- euclase (BeAlSiO<sub>4</sub>(OH)): revPBE+D3 isotropic shear modulus 93.2 GPa, isotropic Young's modulus 230 GPa, aggregate Poisson's ratio 0.234, second-order elastic constant C<sub>11</sub> 275 GPa, second-order elastic constant C<sub>12</sub> 79.2 GPa, second-order elastic constant C<sub>13</sub> 95.4 GPa
- SrAuSi3 in I4mm: HSE06+D3 a-axis length 4.330 angstrom, c 9.827 angstrom; vs experiment: a = 4.409, c = 9.947 Å